Q: What does PBE+D3(BJ) give for SnSSe (space group P-3m1) (-1.6% biaxial strain in the (0001) plane)?
A: The cell volume per atom is 23.6 Å³/atom.

Task: estimate the CHGNet 0.3.0 (machine-learned potential) result for GeSi7 (space group Amm2).
Answer: cell volume per atom 20.8 Å³/atom

Q: What does PET-MAD-S 1.6 (machine-learned potential) give for CdZnSeTe (space group R3m)?
A: The cell volume per atom is 28.7 Å³/atom.

Task: estimate the DFT-PBEsol result for HfZrC2O8 (space group I-4m2) (at p = 1.5 GPa).
Answer: cell volume per atom 9.2 Å³/atom

Task: estimate the PET-OMat-S (machine-learned potential) result for Ba3B2As4 (space group P212121) (at 2 GPa).
Answer: cell volume per atom 30.4 Å³/atom

As measured, unstrained LiTaO3 (R3c) has a volume of 10.56 Å³/atom (diffraction).
Q: What does DFT-PBEsol give for ferroelectric LiTaO3 (space group R3c) (+0.8% uniaxial strain along [0001])?
A: The cell volume per atom is 10.5 Å³/atom.

Q: What does DFT-PBEsol give for Cd2SSe (space group P-4m2) (uniaxial strain ε = -2% along [100])?
A: The cell volume per atom is 26.0 Å³/atom.

When unstrained CsCl (Pm-3m) is measured, the volume is 34.84 Å³/atom (diffraction).
Task: estimate the PET-MAD-S 1.6 (machine-learned potential) result for alpha-CsCl ((111) biaxial strain, ε = +0.75%).
Answer: cell volume per atom 35.9 Å³/atom

Q: What does vdW-DF-C09 give for AsSbSeTe2 (space group R3m)?
A: The cell volume per atom is 28.5 Å³/atom.

Task: estimate the DFT-r2SCAN result for TaW6Mo (space group R-3m).
Answer: cell volume per atom 16.1 Å³/atom

Measurements on S (Fddd) find a volume of 25.52 Å³/atom (diffraction).
Q: What does CHGNet 0.3.0 (machine-learned potential) give for S (space group P3_121)?
A: The cell volume per atom is 37.9 Å³/atom.

Q: What does PBE+U give for NaGd4FeO8 (space group Cmmm)?
A: The cell volume per atom is 13.2 Å³/atom.

Q: What does DFT-PBE give for SnGe3S2Se2 (space group Imm2)?
A: The cell volume per atom is 24.1 Å³/atom.

Task: estimate the DFT (LDA) result for SrSc2SnO6 (space group R32).
Answer: cell volume per atom 12.3 Å³/atom

Q: What does DFT (LDA) give for AlB3N2P2 (space group P3m1)?
A: The cell volume per atom is 11.3 Å³/atom.

Q: What does DFT-PBE give for Ni3Cu2Al5 (space group P4/mmm) (uniaxial strain ε = -3% along [110])?
A: The cell volume per atom is 12.4 Å³/atom.

Task: estimate the r2SCAN+rVV10+SOC result for Ta2NbP3 (space group Amm2).
Answer: cell volume per atom 15.7 Å³/atom

Q: What does DFT-PBE give for IrNi3Si8 (space group Cmmm)?
A: The cell volume per atom is 14.0 Å³/atom.

Q: What does MACE-MPA-0 (machine-learned potential) give for Pb2LaTaO6 (space group C2/m)?
A: The cell volume per atom is 15.8 Å³/atom.

Task: estimate the PET-MAD-S 1.6+D3(BJ) (machine-learned potential) result for Al3V3N8 (space group R-3m).
Answer: cell volume per atom 9.5 Å³/atom

Task: estimate the MACE-MPA-0 (machine-learned potential) result for Pb2ScNbO6 (space group P4/mmm).
Answer: cell volume per atom 13.9 Å³/atom

Q: What does PET-OMat-S (machine-learned potential) give for Ga3In2N5 (space group R-3m)?
A: The cell volume per atom is 11.1 Å³/atom.

Task: estimate the GFN1-xTB (tight binding) result for ZrTi3N4 (space group R-3m).
Answer: cell volume per atom 9.5 Å³/atom

Task: estimate the GFN1-xTB (tight binding) result for Ru3IrO8 (space group C2/m) ((001) biaxial strain, ε = +0.75%).
Answer: cell volume per atom 10.8 Å³/atom